{"compound": "Ag2ScF5", "space_group": "Immm", "method": "N12", "one-third of the trace of the high-frequency dielectric tensor": 2.815, "directionally averaged long-wavelength refractive index": 1.678}
{"compound": "GeS2", "space_group": "No. 33", "experimental value": "GeS2 (amorphous): refractive index = 2.2 (at 589 nm)", "method": "r²SCAN+D3(BJ)", "one-third of the trace of the high-frequency dielectric tensor": 5.467, "directionally averaged long-wavelength refractive index": 2.338}
{"compound": "Cs4OI2", "space_group": "No. 139", "method": "DFT-PBEsol", "remark": "doubtful", "one-third of the trace of the high-frequency dielectric tensor": 3.132, "directionally averaged long-wavelength refractive index": 1.770}
{"compound": "CdZn7Te8", "space_group": "P3m1", "method": "DFT-PBEsol", "remark": "doubtful", "one-third of the trace of the high-frequency dielectric tensor": 8.795, "κ_l,avg (300 K) [W/(m·K)]": 7.169, "lattice contribution to the thermal conductivity normal to the c axis at 300 K [W/(m·K)]": 7.827, "κ_L along the c axis at 300 K [W/(m·K)]": 5.855, "direction-averaged lattice contribution to the thermal conductivity at 300 K with every element isotopically pure [W/(m·K)]": 7.385, "directionally averaged long-wavelength refractive index": 2.966}
{"compound": "KTlCu2Cl4", "space_group": "No. 23", "method": "DFT-PBEsol", "one-third of the trace of the high-frequency dielectric tensor": 3.895, "directionally averaged long-wavelength refractive index": 1.974}
{"compound": "Cd2AlPN4", "space_group": "No. 31", "method": "DFT-PBEsol", "remark": "doubtful", "one-third of the trace of the high-frequency dielectric tensor": 5.910, "directionally averaged long-wavelength refractive index": 2.431}
{"compound": "RbKAuAs", "space_group": "No. 11", "method": "DFT-PBEsol", "remark": "doubtful", "one-third of the trace of the high-frequency dielectric tensor": 7.307, "directionally averaged long-wavelength refractive index": 2.703}
{"compound": "Sr2CaSbBr2Cl", "space_group": "P4/mmm", "method": "DFT-r2SCAN", "one-third of the trace of the high-frequency dielectric tensor": 4.224, "directionally averaged long-wavelength refractive index": 2.055}
{"compound": "LaSO3Cl", "space_group": "No. 11", "method": "DFT-r2SCAN", "one-third of the trace of the high-frequency dielectric tensor": 2.773, "directionally averaged long-wavelength refractive index": 1.665}
{"compound": "OsRuAs4", "space_group": "P2/m", "method": "DFT-PBEsol", "remark": "doubtful", "one-third of the trace of the high-frequency dielectric tensor": 21.40, "κ_l,avg (300 K) [W/(m·K)]": 30.61, "direction-averaged lattice contribution to the thermal conductivity at 300 K with every element isotopically pure [W/(m·K)]": 31.85, "directionally averaged long-wavelength refractive index": 4.626}
{"compound": "Rb2AgRhF6", "space_group": "No. 225", "method": "r²SCAN+D3(BJ)", "one-third of the trace of the high-frequency dielectric tensor": 3.206, "directionally averaged long-wavelength refractive index": 1.790, "extraordinary minus ordinary refractive index": 0.000}
{"compound": "n = 3 Ruddlesden–Popper Sr4Ti3O10", "system": "biaxially strained by +0.5% in the (001) plane", "experimental value": "unstrained Sr4Ti3O10 (I4/mmm): electronic permittivity = 4.7 (powder, infrared reflectivity fit)", "method": "r²SCAN+D3(BJ)", "one-third of the trace of the high-frequency dielectric tensor": 5.090, "directionally averaged long-wavelength refractive index": 2.256, "extraordinary minus ordinary refractive index": -0.032}
{"compound": "LiSrBi", "space_group": "No. 129", "method": "DFT-PBEsol", "remark": "doubtful", "one-third of the trace of the high-frequency dielectric tensor": 13.97, "κ_l,avg (300 K) [W/(m·K)]": 3.231, "lattice contribution to the thermal conductivity normal to the c axis at 300 K [W/(m·K)]": 3.686, "κ_L along the c axis at 300 K [W/(m·K)]": 2.321, "direction-averaged lattice contribution to the thermal conductivity at 300 K with every element isotopically pure [W/(m·K)]": 3.278, "directionally averaged long-wavelength refractive index": 3.738}
{"compound": "GaNbO4", "space_group": "C2/m", "method": "DFT-PBEsol", "one-third of the trace of the high-frequency dielectric tensor": 4.574, "directionally averaged long-wavelength refractive index": 2.139}
{"compound": "SrClBr", "space_group": "R-3m", "system": "+1% biaxial strain in the (11-20) plane, other dimensions held", "method": "r²SCAN+D3(BJ)-ATM", "one-third of the trace of the high-frequency dielectric tensor": 2.901, "directionally averaged long-wavelength refractive index": 1.703}
{"compound": "MgIn2Se2S2", "space_group": "No. 1", "method": "r²SCAN+D3(BJ)", "one-third of the trace of the high-frequency dielectric tensor": 5.339, "directionally averaged long-wavelength refractive index": 2.311}
{"compound": "NaIn2Br3", "space_group": "Immm", "method": "DFT-PBEsol", "one-third of the trace of the high-frequency dielectric tensor": 5.541, "directionally averaged long-wavelength refractive index": 2.354}
{"compound": "SrZn2F6", "space_group": "P-31m", "system": "-2% uniaxial strain along [1-100]", "method": "r²SCAN+D3(BJ)-ATM", "one-third of the trace of the high-frequency dielectric tensor": 2.184, "directionally averaged long-wavelength refractive index": 1.478}
{"compound": "CaMgGe", "space_group": "No. 216", "method": "DFT-PBEsol", "remark": "doubtful", "one-third of the trace of the high-frequency dielectric tensor": 13.41, "directionally averaged long-wavelength refractive index": 3.663}
{"compound": "NaCl-type SrO", "experimental value": "electronic permittivity = 3.46, refractive index = 1.87 (average index)", "method": "r²SCAN+D3(BJ)", "one-third of the trace of the high-frequency dielectric tensor": 3.522, "directionally averaged long-wavelength refractive index": 1.877, "extraordinary minus ordinary refractive index": 0.000}
{"compound": "KSnAs", "space_group": "No. 160", "method": "DFT-PBEsol", "remark": "doubtful", "one-third of the trace of the high-frequency dielectric tensor": 10.63, "directionally averaged long-wavelength refractive index": 3.260}
{"compound": "LiLuSi2O6", "space_group": "No. 148", "method": "r²SCAN+D3(BJ)-ATM", "one-third of the trace of the high-frequency dielectric tensor": 3.126, "directionally averaged long-wavelength refractive index": 1.768, "extraordinary minus ordinary refractive index": 0.120}
{"compound": "Bi2TaNbO8", "space_group": "No. 5", "method": "SG4", "one-third of the trace of the high-frequency dielectric tensor": 6.595, "directionally averaged long-wavelength refractive index": 2.568}
{"compound": "cinnabar-type HgSe", "space_group": "No. 154", "experimental value": "HgSe (F-43m): electronic permittivity = 12, thermal conductivity = 0.01 W/(cm K), or 1 W/(m K) (300 K, lattice part), refractive index = 3.46 (at 589 nm)", "method": "DFT-PBEsol", "remark": "doubtful", "one-third of the trace of the high-frequency dielectric tensor": 13.59, "κ_l,avg (300 K) [W/(m·K)]": 0.514, "lattice contribution to the thermal conductivity normal to the c axis at 300 K [W/(m·K)]": 0.459, "κ_L along the c axis at 300 K [W/(m·K)]": 0.625, "direction-averaged lattice contribution to the thermal conductivity at 300 K with every element isotopically pure [W/(m·K)]": 0.517, "directionally averaged long-wavelength refractive index": 3.686}